[HSE06@PBE] ordered CdS₀.₅Se₀.₅(100) in #31, slab thickness = 8.3 Å: theoretical smallest direct gap = 2.632 eV
[HSE06@PBE] AlGa₂PAs₂(010) in #44, slab thickness = 11.9 Å: theoretical smallest direct gap = 2.143 eV
[r2SCAN] In2O3 in C2/c, (001) surface, 5.3 Å film: theoretical smallest direct gap = 2.025 eV [expt.: bulk In2O3 (Ia-3): optical gap 3.7 eV (roughly, the onset of strong absorption, above a weak onset, at an unstated temperature)]
[r²SCAN+rVV10] ordered AlAs₀.₅Sb₀.₅ in #160: theoretical smallest direct gap = 0.863 eV
[PW91] 4H-SiC(101̄0) in #186, H-terminated 5.4 Å slab: theoretical smallest direct gap = 3.194 eV [expt.: bulk SiC (3C, F-43m): smallest direct gap 6.0 eV (298 K)]
[HSE06] ordered Zr₀.₅Ti₀.₅O₂, film, in (100) orientation,, ~10 Å thick, outermost O replaced by Se: theoretical smallest direct gap = 3.473 eV
[r²SCAN+D4] ordered Cd₀.₅Hg₀.₅Te(110) in #26, slab thickness = 11.9 Å: theoretical smallest direct gap = 1.089 eV
[PW91] ordered In₀.₅Ga₀.₂₅Al₀.₂₅Sb(010) in #8, slab thickness = 9.1 Å: theoretical smallest direct gap = 1.077 eV
[PBE0@PBE] wurtzite CdS in P63mc, (11-20) surface, 6.3 Å film: theoretical smallest direct gap = 3.616 eV [expt.: bulk CdS (hexagonal, P63mc): band gap 2.42 eV]
[PBE] Ca₂NCl(112̄0) in #166, slab thickness = 5.4 Å: theoretical smallest direct gap = 0.778 eV
[HSE06] ZnPTe₃ in #12, two-dimensional structure, 1 layer thick: theoretical smallest direct gap = 1.214 eV
[PBE] WSSe in #164, two-dimensional structure, 2-layer stack: theoretical smallest direct gap = 1.834 eV [expt.: WSSe (alloy, P63/mmc): optical gap 1.77 eV (1 layer, micro-photoluminescence peak)]
[PBE] BaAu2PbO4 in C2/m, (010) surface, 7.6 Å film: theoretical smallest direct gap = 0.209 eV
[PBE] GeSi₅ in #156: theoretical smallest direct gap = 1.329 eV
[HSE06] ordered Si₀.₅Ge₀.₂₅Sn₀.₂₅(112̄0) in #156, H-terminated 6.2 Å slab: theoretical smallest direct gap = 3.053 eV
[r2SCAN] GaS in #160: theoretical smallest direct gap = 2.030 eV [expt.: GaS (P63/mmc): smallest direct gap 2.79 eV (powder, diffuse reflectance)]